DFT results

| formula | space group | system | theory | calculated direct band gap [eV] | lab value |
|---|---|---|---|---|---|
| CdO (cadmium oxide) | - | film with its surfaces parallel to the (001) planes, thickness ≈ 12 Å, Mg substituted for the outermost Cd | hybrid DFT (HSE06) | 2.618 | - |
| Ge$_{2}$SeTe(010) surface | Cm | t$_{film}$ = 6.1 Å | GLLB-SC | 1.435 | - |
| GaAl$_{3}$N$_{4}$ | P3m1 | - | DFT-PBE | 3.181 | GaAl3N4 (alloy, P63mc): band gap = 5.2 eV (film, doped, 295 K, photoluminescence) |
| Ag$_{2}$S (silver sulfide) | Cmcm | - | DFT-PBE | 0.908 | Ag2S (P21/c): band gap = 0.92 eV |
| antifluorite lithium telluride(111) surface | - | t$_{film}$ = 11.2 Å | HSE06@PBE | 3.777 | - |
| InGaSe$_{2}$ | Cm | 2D form, layer count 2 | optB86b-vdW | 1.202 | - |
| AgCuO(100) surface | P4$_{3}$22 | t$_{film}$ = 13.2 Å | HSEsol | 0.805 | - |
| HfZrO$_{4}$ (HZO) | P2$_{1}$/c | (010) slab, t$_{film}$ = 7.3 Å | HSE06@PBE | 5.686 | - |
| SiGe$_{2}$N$_{4}$(010) surface | P2$_{1}$/m | t$_{film}$ = 4.5 Å | HSE06@PBE | 1.818 | - |
| CsBaI$_{3}$ | Pnma | - | DFT-PBEsol | 3.611 | - |
| Cs$_{3}$BrI$_{2}$(100) surface | Cmmm | t$_{film}$ = 9.4 Å | PBE0@PBE | 4.940 | - |
| GeSiO$_{4}$(010) surface | Cc | t$_{film}$ = 8.9 Å | DFT-PBEsol | 1.260 | - |
| baddeleyite-type hafnium oxide | - | - | HSE06@PBE | 5.991 | smallest direct gap = 5.61 eV (monoclinic, powder, 300 K, diffuse reflectance) |
| InSe (indium monoselenide) | R3m | 2D form, layer count 2 | HSE06+D3(BJ) | 1.873 | bulk InSe (rhombohedral, R3m): smallest direct gap = 1.35 eV |
| rock-salt ScN | Fm-3m | (001) surface, 4.5 Å film | DFT-PBEsol | 0.436 | bulk ScN (rock-salt, Fm-3m): smallest direct gap = 2.1 eV |
| rock-salt lead selenide | - | - | hybrid DFT (HSE06) | 0.912 | smallest direct gap = 0.29 eV (rocksalt, 300 K, direct) |
| anatase-type ZrO2 | I41/amd | (110) surface, 4.2 Å film | DFT-PBEsol | 2.762 | bulk ZrO2 (monoclinic, P21/c): smallest direct gap = 5.3 eV (electron energy loss spectroscopy) |
| CdZnSe$_{2}$(11-20) surface | P3m1 | t$_{film}$ = 4.1 Å | HSE06@PBE | 3.302 | bulk CdZnSe2 (alloy, F-43m): band gap = 2.1 eV (experimental value quoted from Adachi's 2009 compilation) |
| CdPbSTe(11-20) surface | R3m | t$_{film}$ = 8.4 Å | HSE06@PBE | 2.239 | - |
| vacancy-ordered double perovskite rubidium hexachlorostannate(111) surface | - | t$_{film}$ = 17.5 Å | rSCAN | 3.138 | bulk Rb2SnCl6 (Fm-3m): optical gap = 4.42 eV (powder, diffuse reflectance) |
| CdGePAs(11-20) surface | R3m | t$_{film}$ = 4.1 Å | DFT (LDA) | 1.123 | - |
| ZnSe (zinc selenide) | - | (110) slab, t$_{film}$ = 8.0 Å | GLLB-SC | 3.358 | bulk ZnSe (cubic, F-43m): band gap = 2.67 eV (300 K) |
| alpha-copper indium diselenide(110) surface | - | t$_{film}$ = 10.2 Å | hybrid DFT (HSE06) | 1.471 | bulk CuInSe2 (I-42d): band gap = 1.0 eV |
| CdI2-type hafnium disulfide | - | 2D form, layer count 4 | LDA (VWN) | 1.713 | - |
| MgSn$_{2}$GeO$_{4}$ | Pm | - | r2SCAN+rVV10 | 2.312 | - |
| NaLiGa$_{2}$Te$_{4}$ | I-4 | - | HSE06@PBE | 2.376 | - |
| titanium dioxide-B(001) surface | - | t$_{film}$ = 19.0 Å | LAK | 3.208 | bulk TiO2 (anatase, I41/amd): smallest direct gap = 3.98 eV (experiment quoted from earlier work) |
| Sn$_{3}$S$_{2}$Se$_{4}$ | C2/m | 2D form, layer count 2 | PBE+D3(BJ) | 0.774 | - |
| YAlO3 | R-3c | - | HSE06@PBE | 7.006 | - |
| KCl (potassium chloride) | - | (001) slab, t$_{film}$ = 18.7 Å | r2SCAN+D3(BJ) | 5.829 | bulk KCl (rocksalt, Fm-3m): band gap = 8.4 eV |
| alpha-quartz germanium dioxide(0001) surface | P3$_{2}$21 | t$_{film}$ = 7.5 Å | DFT-PBE | 3.066 | bulk GeO2 (hexagonal, quartz type, P3121): band gap = 6.6 eV |
| NaO$_{3}$Br(001) surface | P2$_{1}$3 | t$_{film}$ = 6.7 Å | DFT (r2SCAN) | 5.011 | - |